DFT results

Task: estimate the PET-OMat-S (machine-learned potential) result for NaCa4B3N6 [Im-3m].
Answer: enthalpy of formation -1.14 eV/atom

Task: estimate the vdW-DF-cx result for NiHf [P2_1/m].
Answer: enthalpy of formation -0.53 eV/atom
As measured, NiHf (Cmcm) has a formation enthalpy of -96.6 kJ/mol (298 K, direct synthesis calorimetry).

Q: What does hybrid DFT (HSE06) give for strontium peroxide (SrO2) [Immm]?
A: The enthalpy of formation is -1.92 eV/atom.
Experiment gives SrO2 (I4/mmm) a formation enthalpy of -153.6 kcal/mol (298 K).

Task: estimate the vdW-DF-C09 result for TiVGe [I4/mmm] (remark: doubtful: it includes the strain energy of another functional's geometry).
Answer: enthalpy of formation -0.61 eV/atom

Task: estimate the DFT (PBEsol) result for BaSrSn2Se4 [P2/m].
Answer: enthalpy of formation -1.20 eV/atom

Q: What does DFT (LDA) give for RhNi2Ag3 [P4/mmm]?
A: The enthalpy of formation is 0.30 eV/atom.

Q: What does PET-OMat-S (machine-learned potential) give for MgCa2Pt2 [Immm]?
A: The enthalpy of formation is -0.88 eV/atom.

Q: What does revTPSS give for ordered CdS0.75Te0.25 [Pm]?
A: The enthalpy of formation is -0.49 eV/atom.

Q: What does OFR2 give for RbAgCaH4 [I4mm]?
A: The enthalpy of formation is -0.01 eV/atom.

Q: What does r²SCAN+D3(BJ)-ATM give for Ba4N2HBr [R-3m]?
A: The enthalpy of formation is -1.13 eV/atom.

Task: estimate the DFT (PBEsol) result for Cd2B [P-3m1].
Answer: enthalpy of formation 0.26 eV/atom

Task: estimate the PET-MAD-S 1.6 (machine-learned potential) result for BaY3 [P4/mmm].
Answer: enthalpy of formation 0.15 eV/atom

Q: What does PET-MAD-S 1.6+D3(BJ) (machine-learned potential) give for Be3HgS3Se [R3m]?
A: The enthalpy of formation is -0.85 eV/atom.

Task: estimate the RPA@r²SCAN result for AuCu [Pm-3m].
Answer: enthalpy of formation -0.06 eV/atom
Experiment gives AuCu (P4/mmm) a formation enthalpy of -17.99 kJ/mol, or -0.09323 eV/atom (320 K, liquid tin solution calorimetry).

Q: What does vdW-DF-cx give for ScNbRh4 [F-43m]?
A: The enthalpy of formation is -0.39 eV/atom.

Q: What does DFT (r2SCAN) give for SrAgIn [Imm2]?
A: The enthalpy of formation is -0.46 eV/atom.

Q: What does PET-OMat-S (machine-learned potential) give for Hf3ZrS2Se4Te2 [Cm] (remark: doubtful: it includes the strain energy of another functional's geometry)?
A: The enthalpy of formation is -1.27 eV/atom.

Q: What does DFT (PBEsol) give for Rh5Zn [P4/mmm]?
A: The enthalpy of formation is -0.08 eV/atom.

Task: estimate the hybrid DFT (HSE06) result for AlBiO4 [P3_121] (remark: doubtful: it includes the strain energy of another functional's geometry).
Answer: enthalpy of formation -1.48 eV/atom

Q: What does DFT (r2SCAN) give for ScYAlN3 [P-3m1]?
A: The enthalpy of formation is -1.69 eV/atom.

Q: What does PET-MAD-S 1.6 (machine-learned potential) give for Sc3Zn2Ga [P-3m1]?
A: The enthalpy of formation is -0.52 eV/atom.

Task: estimate the hybrid DFT (HSE06) result for LaTiCu2Ga [I-4m2].
Answer: enthalpy of formation -0.23 eV/atom

Task: estimate the PET-OMAD-S (machine-learned potential) result for BaNa2La [P4/mmm].
Answer: enthalpy of formation 0.16 eV/atom

Task: estimate the MACE-MPA-0 (machine-learned potential) result for Sr2CaSe3 [P-3m1].
Answer: enthalpy of formation -2.06 eV/atom

Task: estimate the PET-MAD-S 1.6 (machine-learned potential) result for MgHg4S3Te2 [R3m].
Answer: enthalpy of formation -0.36 eV/atom

Q: What does DFT (PBEsol) give for TiV2Sb [P4_2/mmc]?
A: The enthalpy of formation is -0.29 eV/atom.

Task: estimate the DFT (LDA) result for GeSnO3 [R-3c] (remark: doubtful: it includes the strain energy of another functional's geometry).
Answer: enthalpy of formation -1.57 eV/atom

Q: What does DFT (r2SCAN) give for NaBaHgBi [F-43m]?
A: The enthalpy of formation is -0.75 eV/atom.

Q: What does DFT (r2SCAN) give for Ti3IrRh2 [P4/mmm]?
A: The enthalpy of formation is -0.85 eV/atom.

Task: estimate the PET-OMat-S (machine-learned potential) result for Zr3Hf3Ge2Si [P-62m].
Answer: enthalpy of formation -0.71 eV/atom

Task: estimate the r²SCAN+rVV10 result for TaZr2Se6 [P-3m1].
Answer: enthalpy of formation -1.32 eV/atom

Task: estimate the hybrid DFT (HSE06) result for BaSnF6 [R-3m] (remark: doubtful: it includes the strain energy of another functional's geometry).
Answer: enthalpy of formation -3.21 eV/atom